{"compound": "Au₃Ba₂Ge", "space_group": "No. 25", "method": "PBEsol+D3(BJ)", "remark": "doubtful: it relaxed to a cell whose proportions differ from the given one's by over 8%", "formation energy [eV atom⁻¹]": -0.64}
{"compound": "Ta2Mo3Ni", "space_group": "R-3m", "method": "r2SCAN", "average DOS within approximately ±0.2 eV of the Fermi level [states/eV per atom]": 1.198, "free-carrier plasma energy averaged over all directions [eV]": 3.891, "intraband plasma frequency ωp (E ∥ ab) [eV]": 4.084, "bare c-axis plasma frequency ωp,c [eV]": 3.472, "directionally averaged resistivity–mean free path product [10⁻¹⁶ Ω m²]": 9.585, "product of resistivity and electron mean free path in the ab plane [10⁻¹⁶ Ω m²]": 9.091}
{"compound": "Mo₃TiC₂Sn₂", "space_group": "No. 156", "method": "PBEsol", "remark": "without LO-TO splitting", "top zone-centre optical mode [cm-1]": 672}
{"compound": "TaGe2", "space_group": "P6222", "system": "at 20 GPa", "method": "PBEsol", "average volume per atom [Å³ per atom]": 14.3, "experimental value": "TaGe2 (P6222) at ambient pressure: volume = 15.79 Å³/atom (diffraction)"}
{"compound": "Pd₇Co", "space_group": "No. 225", "method": "PBEsol", "remark": "without LO-TO splitting", "top zone-centre optical mode [cm-1]": 249}
{"compound": "MnMgP", "space_group": "No. 129", "method": "LDA", "remark": "doubtful: it relaxed to a cell whose proportions differ from the given one's by over 8%", "magnetic moment [Bohr magnetons per atom]": 0.11}
{"compound": "K2CaH3F", "space_group": "Immm", "method": "AK13", "relative permittivity εr (electronic contribution, averaged over directions)": 2.102, "long-wavelength index of refraction (isotropic average)": 1.450}
{"compound": "HfCl₂Br₂", "space_group": "No. 13", "method": "LDA", "average volume per atom [Å³ per atom]": 26.8}
{"compound": "Sc₂LuS₃", "space_group": "No. 164", "method": "PET-OMat-S (machine-learned potential)", "lowest Γ-point phonon frequency excluding acoustic modes (imaginary reported as negative) [cm-1]": 105.6}
{"compound": "ordered Ga₀.₅Al₁.₅NP", "space_group": "No. 6", "method": "MS2", "theoretical band gap [eV]": 1.03}
{"compound": "caesium peroxide (CsO)", "space_group": "No. 64", "method": "HSE06", "theoretical band gap [eV]": 3.28}
{"compound": "InNbO4", "space_group": "Pnc2", "system": "-1.2% biaxial strain in the (001) plane", "method": "rMS-RPBEl", "average volume per atom [Å³ per atom]": 12.4, "experimental value": "unstrained InNbO4 (P2/c): volume = 11.96 Å³/atom (diffraction)"}
{"compound": "Ga₅NP₄", "space_group": "No. 82", "method": "PET-OMAD-S (machine-learned potential)", "Voigt–Reuss–Hill shear modulus [GPa]": 53.02, "isotropic Young's modulus in the Voigt–Reuss–Hill (VRH) scheme [GPa]": 133.6, "C11 [GPa]": 151.2, "C12 [GPa]": 55.78, "C13 [GPa]": 69.29, "C33 [GPa]": 142.0}
{"compound": "ordered CuAlSe₀.₅S₀.₅Te", "space_group": "No. 5", "system": "+3% uniaxial strain along [010]", "method": "PBEsol", "remark": "doubtful", "static dielectric constant ε0": 11.2}
{"compound": "lead thiosilicate (Pb₂SiS₄)", "space_group": "No. 40", "method": "r2SCAN", "lowest Γ-point phonon frequency excluding acoustic modes (imaginary reported as negative) [cm-1]": 26.06}
{"compound": "boron nitride (BN)", "space_group": "No. 42", "method": "DD-RSH-CAM", "theoretical smallest valence-to-conduction band gap at the same k-point [eV]": 7.283, "experimental value": "BN (hexagonal (layered), P63/mmc): smallest direct gap = 6.42 eV (film, 300 K, photocurrent excitation spectroscopy)"}
{"compound": "NaRb₅SOTe", "space_group": "No. 99", "method": "GW (G0W0 from HSE06)", "theoretical band gap [eV]": 2.61}
{"compound": "AgRh₂V", "space_group": "No. 40", "method": "PET-OMat-S (machine-learned potential)", "average volume per atom [Å³ per atom]": 14.6}
{"compound": "Al₄FeTi₃", "space_group": "No. 123", "system": "on the lattice of Mn3FeAl4", "method": "r2SCAN", "remark": "doubtful: it relaxed to a cell whose proportions differ from the given one's by over 8%; without LO-TO splitting", "top zone-centre optical mode [cm-1]": 473}
{"compound": "ordered Sr₀.₅Ca₀.₅Cd", "space_group": "No. 38", "system": "on the lattice of SrCaAg2", "method": "r2SCAN", "avg. NN distance rNN [angstrom]": 3.061, "mean radius of the first coordination shell around the cadmium site [angstrom]": 3.146}
{"compound": "Ga₃In₂N₄Sb", "space_group": "No. 160", "method": "PBEsol", "formation energy [eV atom⁻¹]": -0.06}
{"compound": "Na2AuCoO4", "space_group": "Cm", "system": "+1.5% biaxial strain in the (100) plane", "method": "WC", "theoretical band gap [eV]": 0.56}
{"compound": "AlNiCo₂", "space_group": "No. 123", "method": "EAM (force field)", "remark": "doubtful: it relaxed to a cell whose proportions differ from the given one's by over 8%", "lowest Γ-point phonon frequency excluding acoustic modes (imaginary reported as negative) [cm-1]": 177.5}
{"compound": "CaAlSi", "space_group": "I41md", "method": "SevenNet-l3i5 (machine-learned potential)", "lowest Γ-point phonon frequency excluding acoustic modes (imaginary reported as negative) [cm-1]": 82.48}
{"compound": "cubic CaZrF6", "space_group": "Fm-3m", "method": "HSE06", "theoretical smallest valence-to-conduction band gap at the same k-point [eV]": 9.319}
{"compound": "Ag₂SrBaS₂Se", "space_group": "No. 8", "system": "at 2 GPa", "method": "PBEsol", "theoretical band gap [eV]": 0.96}
{"compound": "PtLa₂CaO", "space_group": "No. 123", "method": "HSE06", "theoretical band gap [eV]": 0.00}
{"compound": "elpasolite ScLiK₂F₆", "space_group": "No. 225", "method": "r2SCANh", "theoretical smallest valence-to-conduction band gap at the same k-point [eV]": 8.836}
{"compound": "MnSTe", "space_group": "No. 216", "system": "on the lattice of ReSTe", "method": "HISS", "theoretical smallest valence-to-conduction band gap at the same k-point [eV]": 0.585}
{"compound": "InHg₂AgSe₄", "space_group": "No. 121", "system": "-3% biaxial strain in the (001) plane", "method": "r2SCAN", "strain perpendicular to the (001) plane [%]": 4.504}
{"compound": "ZrSi₃C₄", "space_group": "No. 38", "method": "HSE06", "theoretical band gap [eV]": 1.75}
{"compound": "Na₂AsF₅", "space_group": "No. 107", "method": "PBEsol", "remark": "without LO-TO splitting", "top zone-centre optical mode [cm-1]": 641}